[BLYP] AuPdLaGe2 [P4/nmm, No. 129], (1 0 0) facet, d_slab = 8.8 Å: work function = 3.71 eV
[HSE06 hybrid DFT] PdNi2Ge2 [Pm] (remark: doubtful: it includes the strain energy of another functional's geometry): ΔHf = -0.39 eV/atom
[r2SCAN meta-GGA] TiNiLa2O6 [R-3, No. 148] (remark: not the ground state): maximum atom-resolved spin moment = 1.661 μB; vs experimental value: TiNiLa2O6 (P21/c): ordered moment 2.05 μB (for Ni, 1.5 K, neutron powder diffraction)
[r2SCAN meta-GGA] NiZrSi [Imm2, No. 44], (1 0 0) facet, d_slab = 9.8 Å: work function = 4.27 eV